With PBEsol, we obtain for Cd3BeS2Se2 [R3m] a bulk modulus of 60 GPa.

With HSE06, we obtain for PtNiCu2 [P4/mmm, tetragonal] (remark: doubtful: it includes the strain energy of another functional's geometry) a formation energy of -0.05 eV per atom.

With PET-OMat-S (machine-learned potential), we obtain for LuScV2O8 [I-4, tetragonal] a lowest optical phonon at the zone centre (negative if imaginary) of 131.6 cm⁻¹.

With LDA, we obtain for KLiTe [P6_3/mmc, hexagonal] (remark: without LO-TO splitting) a highest zone-center phonon of 354 cm⁻¹.

Calculations on SrAgGe3 [I4mm] with MACE-MPA-0 (machine-learned potential) (remark: without LO-TO splitting) yield a highest zone-center phonon of 180 cm⁻¹.

Calculations on CaCdOSe [P6_3mc, hexagonal] with r²SCAN yield a lattice constant a of 3.935 Å, a lattice constant c of 12.53 Å, a density of 4.893 g/cm³ and a mean distance to the nearest neighbour of 2.311 Å.

Calculations on HfSeTe [P3m1, trigonal] (at p = 4.5 GPa) with rVV10 (remark: without LO-TO splitting) yield a highest zone-center phonon of 205 cm⁻¹.

As measured, SrCO3 (Pnma) has a longitudinal speed of sound of 5.3 km/s (isotropic average from Brillouin elastic constants) and a transverse speed of sound of 2.8 km/s (isotropic average from Brillouin elastic constants). Calculations on SrCO3 [R3m] with PBEsol yield an elastic constant C13 of 31.81 GPa, an elastic constant C33 of 52.96 GPa, an elastic constant C44 of 22.52 GPa, a Poisson's ratio (Hill average) of 0.262, a longitudinal speed of sound in a polycrystal of 5.039 km/s and a transverse speed of sound in a polycrystal of 2.861 km/s.

With r²SCAN, we obtain for CdSiF6 [R-3, rhombohedral] (+1% (10-10) biaxial strain) a lowest optical phonon at the zone centre (negative if imaginary) of 119.1 cm⁻¹.

With r²SCAN, we obtain for Mg2CdZn3O6 [P3m1, trigonal] (-0.8% (10-10) biaxial strain) a lattice constant c of 14.93 Å, a density of 6.264 g/cm³, a mean distance to the nearest neighbour of 2.127 Å, a shortest distance from Zn to its first shell of neighbours of 2.114 Å, a longest distance from Zn to its first shell of neighbours of 2.172 Å and a strain normal to the (10-10) plane of 0.673 %.

With r2SCAN+D3(BJ)-ATM, we obtain for Zn7Se6Te [Imm2, orthorhombic] an electron effective mass of 0.12 electron masses.

Calculations on ScTiB4 [P6/mmm, hexagonal] with PET-MAD-S 1.6 (machine-learned potential) (remark: without LO-TO splitting) yield a highest zone-center phonon of 771 cm⁻¹.